Simulation summary

We ran HSE06 on Sr₂ZnS₃ (#62) and found that its a-axis lattice thermal conductivity at 300 K (BTE, HSE06) is 1.40 W/m·K, its lattice thermal conductivity along the b axis at 300 K from the Boltzmann transport equation with HSE06 is 2.62 W/m·K, its lattice part of the thermal conductivity parallel to c at 300 K (Boltzmann transport theory, HSE06 hybrid DFT) is 1.28 W/m·K, its phonon mean free path at 50% cumulative lattice thermal conductivity at 300 K (BTE, HSE06) is 16.4 nm, its Tr(κ_L)/3 of the isotope-pure crystal at 300 K from the phonon Boltzmann equation with HSE06 is 1.78 W/m·K and its 4ph share of the total scattering rate of heat-carrying phonons at 300 K (HSE06 phonon BTE) is 7.7 %.
When a (101̄0)-oriented PuNi3-type YIr₃ surface is calculated with r2SCAN, the surface energy σ is 2.15 J/m².
When KGe₃As₃ (#62) is calculated with r2SCAN, the magnetic moment per atom is 0.00 μB/atom.
As measured, KO3 (I4/mcm) has a volume of 16.64 Å³/atom (253 K, diffraction). We ran r2SCAN+U on KO₃ (potassium ozonide) (#140) and found that its mean atomic volume is 16.4 Å³/atom.